{"formula": "Cs2CuSb", "sg": "Cmcm", "xc": "HSEsol", "ΔE_f [eV atom⁻¹]": -0.27}
{"formula": "orthorhombic KFeCl₄", "sg": "Ama2, orthorhombic", "xc": "PBE", "ΔE_f [eV atom⁻¹]": -1.28}
{"formula": "hexagonal LuCdF₅", "sg": "P6₃/mmc, hexagonal", "xc": "PBE", "ΔE_f [eV atom⁻¹]": -3.13}
{"formula": "SrPtSi3", "sg": "I4mm", "xc": "r²SCAN+rVV10", "ΔE_f [eV atom⁻¹]": -0.70}
{"formula": "Sc3B5C", "sg": "P-62m", "xc": "r2SCAN", "ΔE_f [eV atom⁻¹]": -0.85}
{"formula": "pyrochlore PbRuO₃", "xc": "r²SCAN+rVV10", "ΔE_f [eV atom⁻¹]": -1.21}
{"formula": "rhombohedral PtAg₃", "sg": "R3̄m, rhombohedral", "xc": "r²SCAN+rVV10", "ΔE_f [eV atom⁻¹]": -0.04}
{"formula": "monoclinic TlAuSe₂", "sg": "P2₁/c, monoclinic", "xc": "r²SCAN+rVV10", "ΔE_f [eV atom⁻¹]": -0.22}
{"formula": "orthorhombic SrMo₂O₇", "sg": "Fmm2, orthorhombic", "xc": "r2SCAN", "ΔE_f [eV atom⁻¹]": -2.34}
{"formula": "monoclinic KAsSe₂", "sg": "Cc, monoclinic", "xc": "rev-vdW-DF2", "ΔE_f [eV atom⁻¹]": -0.57}
{"formula": "tetragonal AuBr", "sg": "P4₂/ncm, tetragonal", "xc": "r2SCAN", "ΔE_f [eV atom⁻¹]": -0.17, "observed": "formation enthalpy = -14 kJ/mol (powder, 298.15 K, evaluated thermochemical table)"}
{"formula": "monoclinic LaN₂", "sg": "C2/c, monoclinic", "xc": "PBE", "ΔE_f [eV atom⁻¹]": -0.87}
{"formula": "triclinic CuAu₃S₂", "sg": "P1̄, triclinic", "xc": "r2SCAN", "ΔE_f [eV atom⁻¹]": -0.13}
{"formula": "trigonal WOs₂Si₂", "sg": "P3̄m1, trigonal", "xc": "r2SCAN", "ΔE_f [eV atom⁻¹]": 0.08}
{"formula": "Ca9Al", "sg": "Cmcm", "xc": "PBE", "ΔE_f [eV atom⁻¹]": -0.03}
{"formula": "orthorhombic BaAg₂ZrS₄", "sg": "I222, orthorhombic", "xc": "HSE06", "ΔE_f [eV atom⁻¹]": -1.28}